{"formula": "W3ZrSe8", "sg": "Pmm2, No. 25", "case": "uniaxially strained by +0.5% along [001]", "xc": "GFN1-xTB (tight binding)", "mean atomic volume [A^3/atom]": 20}
{"formula": "ordered In0.5Al1.5O3", "sg": "Cm, No. 8", "case": "under biaxial strain of +0.5% in the (001) plane", "xc": "SevenNet-0 (machine-learned potential)", "mean atomic volume [A^3/atom]": 11}
{"formula": "SnSi5C4Ge2", "sg": "Cm, No. 8", "xc": "DFT (PBEsol)", "mean atomic volume [A^3/atom]": 14}
{"formula": "LiVO2", "sg": "I4_1/amd, No. 141", "xc": "MACE-MPA-0 (machine-learned potential)", "mean atomic volume [A^3/atom]": 10}
{"formula": "In2Ga2N3As", "sg": "P3m1, No. 156", "case": "3 GPa", "xc": "r²SCAN+D3(BJ)", "mean atomic volume [A^3/atom]": 15}
{"formula": "MnNiZn2Te4", "sg": "Pmm2, No. 25", "case": "under biaxial strain of -2% in the (001) plane", "xc": "PET-OMat-S (machine-learned potential)", "mean atomic volume [A^3/atom]": 28}
{"formula": "B2 MgDy", "measured": "volume = 27.13 Å³/atom (diffraction)", "xc": "DFT (PBEsol)", "mean atomic volume [A^3/atom]": 27}
{"formula": "Li2AuSn", "sg": "F-43m, No. 216", "measured": "volume = 16.68 Å³/atom (diffraction)", "xc": "DFT (PBEsol)", "mean atomic volume [A^3/atom]": 17}
{"formula": "Co4GaGe3", "sg": "R3, No. 146", "case": "under biaxial strain of +1% in the (11-20) plane", "xc": "DFT (PBEsol)", "mean atomic volume [A^3/atom]": 12}
{"formula": "HfSn2SiO8", "sg": "Cmmm", "case": "+3% biaxial strain in the (001) plane", "xc": "DFT (PBE)", "mean atomic volume [A^3/atom]": 12}
{"formula": "AlBNP", "sg": "P3m1", "case": "-1% biaxial strain in the (0001) plane", "xc": "DFT (PBE)", "mean atomic volume [A^3/atom]": 11}
{"formula": "CdMn3Se4", "sg": "P3m1, No. 156", "case": "under biaxial strain of +1.6% in the (0001) plane", "xc": "MACE-MPA-0 (machine-learned potential)", "mean atomic volume [A^3/atom]": 28}
{"formula": "NbSn2S3Se3", "sg": "P3m1, No. 156", "case": "under biaxial strain of -4.5% in the (0001) plane", "xc": "rev-vdW-DF2", "mean atomic volume [A^3/atom]": 22}
{"formula": "Ba4SrMn5O15", "sg": "P4/mmm, No. 123", "xc": "PBE+U", "mean atomic volume [A^3/atom]": 13}
{"formula": "BaCaHfZrO6", "sg": "F-43m", "xc": "MACE-MPA-0 (machine-learned potential)", "mean atomic volume [A^3/atom]": 15}
{"formula": "Ta3VW2N6", "sg": "Pmm2, No. 25", "xc": "PET-OMAD-S (machine-learned potential)", "mean atomic volume [A^3/atom]": 10}
{"formula": "barium titanate", "sg": "Amm2, No. 38", "case": "under biaxial strain of -2% in the (001) plane", "measured": "unstrained BaTiO3 (Amm2): volume = 12.87 Å³/atom (diffraction)", "xc": "rigid-ion Morse (force field)", "remark": "doubtful", "mean atomic volume [A^3/atom]": 12}
{"formula": "Pb4SSe2Te", "sg": "Pmm2, No. 25", "case": "3 GPa", "xc": "GFN1-xTB (tight binding)", "mean atomic volume [A^3/atom]": 26}
{"formula": "YInN2", "sg": "P21/m", "xc": "r2SCAN meta-GGA", "mean atomic volume [A^3/atom]": 14}
{"formula": "Hf4CN2", "sg": "I4/mmm", "xc": "SevenNet-0 (machine-learned potential)", "mean atomic volume [A^3/atom]": 14}
{"formula": "ordered Sn0.25Ge0.75O2", "sg": "Immm, No. 71", "xc": "MACE-MPA-0 (machine-learned potential)", "mean atomic volume [A^3/atom]": 10}
{"formula": "rock-salt scandium monosulfide", "sg": "Fm-3m, No. 225", "measured": "volume = 17.23 Å³/atom (diffraction)", "xc": "DFT-LDA", "mean atomic volume [A^3/atom]": 17}
{"formula": "ZnSnO2", "sg": "P4mm, No. 99", "case": "2 GPa", "xc": "PBE+D3(BJ)", "mean atomic volume [A^3/atom]": 16}
{"formula": "β-silicon nitride", "case": "uniaxially strained by +2.25% along [0001]", "measured": "unstrained Si3N4 (P63/m): volume = 10.39 Å³/atom (200 K, diffraction)", "xc": "non-SCC DFTB (tight binding)", "mean atomic volume [A^3/atom]": 11}